Simulation summary

compound & space group & system & method & remark & result & experiment \\
\hline
NbWGe2Si2 & Amm2 & - & r²SCAN & - & ΔH_f -0.20 eV/atom & - \\
Co2Ni2Cu & R3m & - & PET-OMat-S (machine-learned potential) & - & V/N 11.0 Å³ per atom & - \\
Au3Bi3In2Sn & P3m1 & - & GGA-PBE & - & mean density of states in a window of roughly ±0.2 eV centred on E_F 0.433 states/eV per atom & - \\
Ni3Sn2Bi2 & C2/m & +3% biaxial strain in the (001) plane & r²SCAN & - & V/N 19.9 Å³ per atom & - \\
HfNbCN & C2 & - & RPBE & doubtful: it includes the strain energy of another functional's geometry & ΔH_f -1.14 eV/atom & - \\
Al2NP & P-4m2 & - & GGA-PBEsol & - & V/N 14.8 Å³ per atom & - \\
SiIn & I-4m2 & at 0.5 GPa & revTPSS & - & mean density of states in a window of roughly ±0.2 eV centred on E_F 0.465 states/eV per atom; mean carrier speed at the Fermi energy 10.51 10⁵ m/s & - \\
B2 LaHg & - & - & DFT-LDA & - & mean density of states in a window of roughly ±0.2 eV centred on E_F 1.332 states/eV per atom; mean carrier speed at the Fermi energy 3.729 10⁵ m/s & - \\
1T-tin disulfide & - & - & PET-OMAD-S+D3(BJ) (machine-learned potential) & - & V/N 21.0 Å³ per atom & - \\
Ge2Au2Te5 & P-3m1 & - & r²SCAN & doubtful: it includes the strain energy of another functional's geometry & ΔH_f 0.01 eV/atom & - \\
Sn2Si5Ge7 & Imm2 & Imm2 order with 48% unlike pairs & r2SCAN+rVV10 & - & energy difference ΔE with respect to the Imm2 arrangement having 29% dissimilar-atom pairs -6.131 meV/atom & - \\
SnGeSSe & R3m & - & r²SCAN & without LO-TO splitting & highest-frequency Γ mode without LO–TO splitting 235 cm^-1 & - \\
Fe6Co6PtNi & P4mm & -0.5% biaxial strain in the (100) plane & r²SCAN & - & net magnetization 2.15 μB/atom & - \\
BaNiS2 & P4/nmm & -2% uniaxial strain along [110] & MS2 & doubtful & mean density of states in a window of roughly ±0.2 eV centred on E_F 0.299 states/eV per atom & - \\
MgGeSSe & R3m & - & PET-MAD-S 1.6 (machine-learned potential) & - & lowest Γ-point phonon frequency excluding acoustic modes (imaginary reported as negative) 57.39 cm^-1 & - \\
Fe2Ru3Ni3 & Pmmm & -1.2% uniaxial strain along [010] & PET-OMat-S (machine-learned potential) & - & V/N 12.2 Å³ per atom & - \\
HfSiO4 & F-43m & - & MACE-MPA-0 (machine-learned potential) & - & V/N 23.4 Å³ per atom & HfSiO4 (I41/amd): volume = 10.73 Å³/atom (diffraction) \\
ordered Hf0.5Zr0.5S2 & R-3m & at 6 GPa & GGA-PBEsol & - & calculated electronic band gap 0.00 eV & - \\
alpha-quartz GeO2 & P3221 & +1.5% uniaxial strain along [1-100], other dimensions held & GGA-PBEsol & doubtful & direction-averaged hole mass m_h (harmonic mean) 5.309 m₀ & - \\
AgIn2Sn2 & Fmm2 & at 4 GPa & GGA-PBEsol & - & cell length a 3.494 Å; unit cell dimension b 5.189 Å; length of lattice vector c 24.90 Å; theoretical density 8.457 g/cc; mean distance to the closest neighbouring atom 2.953 Å; shortest Ag–neighbor distance in the first coordination shell 2.822 Å & - \\
HfZrSe2Te2 & P2/m & -1.2% uniaxial strain along [001] & DFT-LDA & - & mean density of states in a window of roughly ±0.2 eV centred on E_F 0.161 states/eV per atom & - \\
corundum vanadium sesquioxide & R-3c & - & GGA-PBE & - & net magnetization 0.44 μB/atom & - \\
Nb2W2SSe7 & Pm & +2% biaxial strain in the (001) plane, other dimensions held & PBE+D3(BJ) & - & mean distance to the closest neighbouring atom 2.524 Å; shortest Se–neighbor distance in the first coordination shell 2.540 Å; maximum first-shell Se–neighbour separation r_max 2.622 Å & - \\
In4O4SeS & P-6m2 & +0.5% biaxial strain in the (0001) plane & r2SCAN+rVV10 & - & calculated electronic band gap 0.00 eV & - \\
chromium trioxide (CrO3) & Ama2 & +2% uniaxial strain along [100] & PBE+D3(BJ) & doubtful & direction-averaged hole mass m_h (harmonic mean) 2.464 m₀ & - \\
Pd2Ge & P63/mmc & at 6 GPa & GGA-PBE & - & V/N 14.8 Å³ per atom & - \\
BaSrZr2O6 & Amm2 & - & DFT-LDA & doubtful: it includes the strain energy of another functional's geometry & ΔH_f -3.66 eV/atom & - \\
Mo3ReS5Se3 & P3m1 & - & r2SCAN+rVV10 & - & mean density of states in a window of roughly ±0.4 eV centred on E_F 0.272 states/eV per atom & - \\
rubidium germanium bromide (RbGeBr3) & Pm-3m & on the lattice of RbSnBr3 & DFT-LDA & - & calculated E_g (direct) 0.947 eV & - \\
Ba2AuGaO4 & P4/mmm & - & SevenNet-0 (machine-learned potential) & - & Hill-averaged shear modulus G_H 39.59 GPa; polycrystalline Young's modulus (Hill) 102.2 GPa; stiffness matrix element C11 152.1 GPa; stiffness matrix element C12 86.41 GPa; stiffness matrix element C13 44.08 GPa; stiffness matrix element C33 107.5 GPa & - \\
In2GaAl2P5 & R3m & - & GGA-PBEsol & - & lowest Γ-point phonon frequency excluding acoustic modes (imaginary reported as negative) 42.20 cm^-1 & - \\
rock salt lanthanum phosphide & Fm-3m & - & GGA-PBE & without LO-TO splitting & highest-frequency Γ mode without LO–TO splitting 169 cm^-1 & - \\